Simulation summary

InAl2BP4 (space group No. 156) (uniaxially strained by +1.5% along [0001]) was studied in PBEsol+D3(BJ) (remark: without LO-TO splitting), where its highest optical phonon frequency at Γ equals 679 1/cm. Ba2Ag2CSe (space group No. 187) was studied in PET-MAD-S 1.6 (machine-learned potential) (remark: without LO-TO splitting), where its highest optical phonon frequency at Γ equals 199 1/cm. HgCdSe2 (space group P3m1) (at 3 GPa) was studied in DFT-PBE (remark: without LO-TO splitting), where its highest optical phonon frequency at Γ equals 188 1/cm. ordered NbS1.5Se0.5 (space group No. 156) was studied in GFN1-xTB (tight binding) (remark: doubtful: it relaxed to a cell whose proportions differ from the given one's by over 8%; without LO-TO splitting), where its highest optical phonon frequency at Γ equals 340 1/cm. Within DFT-PBEsol, NiAg (space group No. 166) (+1.5% [0001] uniaxial strain, lateral dimensions fixed) (remark: without LO-TO splitting) is found to have a highest optical phonon frequency at Γ of 234 1/cm. Within DFT-PBEsol, SnSi2CGe2 (space group P3m1) (remark: without LO-TO splitting) is found to have a highest optical phonon frequency at Γ of 719 1/cm. Within PET-OMat-S (machine-learned potential), Co9Ag (space group No. 38) (remark: without LO-TO splitting) is found to have a highest optical phonon frequency at Γ of 257 1/cm. Hf3SSe5 (space group No. 156) was studied in PBE+D3(BJ) (remark: without LO-TO splitting), where its highest optical phonon frequency at Γ equals 302 1/cm. Within MACE-MPA-0 (machine-learned potential), PdCo4Si10 (space group No. 139) (remark: without LO-TO splitting) is found to have a highest optical phonon frequency at Γ of 365 1/cm. Within r2SCAN+D3(BJ), β-bismuth monoiodide (remark: without LO-TO splitting) is found to have a highest optical phonon frequency at Γ of 132 1/cm. Measurements on it find a highest zone-centre phonon of 115 cm⁻¹ (polarised Raman at room temperature). Within DFT-PBE, CaGa2P2 (space group No. 194) (P = 1 GPa) (remark: without LO-TO splitting) is found to have a highest optical phonon frequency at Γ of 320 1/cm. Within MACE-MPA-0 (machine-learned potential), WC-type molybdenum phosphide (-3% [11-20] uniaxial strain, lateral dimensions fixed) (remark: without LO-TO splitting) is found to have a highest optical phonon frequency at Γ of 238 1/cm. When unstrained MoP (P-6m2) is measured, the highest zone-centre phonon is 409 cm⁻¹ (single crystal, Raman at room temperature). Within Stillinger-Weber (force field), ordered Cd0.5Hg0.5S0.75Se0.25 (space group No. 156) ((10-10) biaxial strain, ε = +2%) (remark: without LO-TO splitting) is found to have a highest optical phonon frequency at Γ of 362 1/cm. Within EAM (force field), Fe2CoNi (space group No. 156) (remark: without LO-TO splitting) is found to have a highest optical phonon frequency at Γ of 291 1/cm. AlPO4 (aluminium phosphate) (space group No. 82) (under biaxial strain of +2% in the (001) plane, other dimensions fixed) was studied in DFT-r2SCAN (remark: without LO-TO splitting), where its highest optical phonon frequency at Γ equals 1129 1/cm. ordered Ge0.25Si0.75O2 (space group No. 12) ((100) biaxial strain, ε = -1%) was studied in DFT-PBEsol (remark: without LO-TO splitting), where its highest optical phonon frequency at Γ equals 908 1/cm. Within MACE-MPA-0 (machine-learned potential), Sr2CaWO6 (space group No. 59) (remark: without LO-TO splitting) is found to have a highest optical phonon frequency at Γ of 819 1/cm. Experimentally, Sr2CaWO6 (P21/c) has a highest zone-centre phonon of 818 cm⁻¹ (powder, Raman). Within DFT-r2SCAN, MgHgTe2 (space group R3m) (remark: without LO-TO splitting) is found to have a highest optical phonon frequency at Γ of 243 1/cm. Within MACE-MPA-0 (machine-learned potential), Co3GeSi4 (space group R3) (remark: doubtful: it relaxed to a cell whose proportions differ from the given one's by over 8%; without LO-TO splitting) is found to have a highest optical phonon frequency at Γ of 363 1/cm. Within GFN1-xTB (tight binding), fluorite-type cobalt disilicide (P = 10 GPa) (remark: without LO-TO splitting) is found to have a highest optical phonon frequency at Γ of 384 1/cm. Au2HgSiTe4 (space group I-42m) was studied in SevenNet-0 (machine-learned potential) (remark: without LO-TO splitting), where its highest optical phonon frequency at Γ equals 295 1/cm. Within PET-MAD-S 1.6 (machine-learned potential), In3Ga3As5Sb (space group No. 8) (remark: without LO-TO splitting) is found to have a highest optical phonon frequency at Γ of 250 1/cm. Within PBE+D3(BJ), WSSe (space group No. 164) (+1.5% shear deformation between [1-100] and [11-20]) (remark: without LO-TO splitting) is found to have a highest optical phonon frequency at Γ of 421 1/cm. In experiments on WSSe (Janus 2H-type monolayer, P3m1), the highest zone-centre phonon is 420 cm⁻¹ (monolayer, 298 K, Raman). In2AlBi3 (space group No. 156) was studied in DFT-PBE (remark: without LO-TO splitting), where its highest optical phonon frequency at Γ equals 266 1/cm. ZrO2 (zirconium dioxide) (space group No. 29) was studied in DFT-PBEsol (remark: without LO-TO splitting), where its highest optical phonon frequency at Γ equals 712 1/cm. When ZrO2 (monoclinic, P21/c) is measured, the highest zone-centre phonon is 757 cm⁻¹ (highest Raman-active mode, Raman spectroscopy). Within DFT-PBEsol, ordered MgS0.5Te0.5 (space group No. 156) (remark: without LO-TO splitting) is found to have a highest optical phonon frequency at Γ of 344 1/cm. wurtzite gallium nitride (under biaxial strain of +2.4% in the (10-10) plane, other dimensions fixed) was studied in DFT-PBE (remark: without LO-TO splitting), where its highest optical phonon frequency at Γ equals 610 1/cm. Experiment gives unstrained GaN (P63mc) a highest zone-centre phonon of 692 cm⁻¹ (300 K, inelastic x-ray scattering). Within MACE-MPA-0 (machine-learned potential), Sr2PbTiO6 (space group No. 123) (remark: without LO-TO splitting) is found to have a highest optical phonon frequency at Γ of 721 1/cm. Within PBE+U, TiSiO4 (titanium orthosilicate) (space group No. 216) (remark: without LO-TO splitting) is found to have a highest optical phonon frequency at Γ of 1051 1/cm. GaAsP2Se6 (space group No. 146) was studied in r2SCAN+rVV10 (remark: without LO-TO splitting), where its highest optical phonon frequency at Γ equals 471 1/cm. Within DFT-PBEsol, MgTaNbO6 (space group No. 113) (uniaxially strained by -1.6% along [001]) (remark: without LO-TO splitting) is found to have a highest optical phonon frequency at Γ of 869 1/cm. Mn2CoAgSb2 (space group R3m) was studied in MACE-MPA-0 (machine-learned potential) (remark: without LO-TO splitting), where its highest optical phonon frequency at Γ equals 240 1/cm.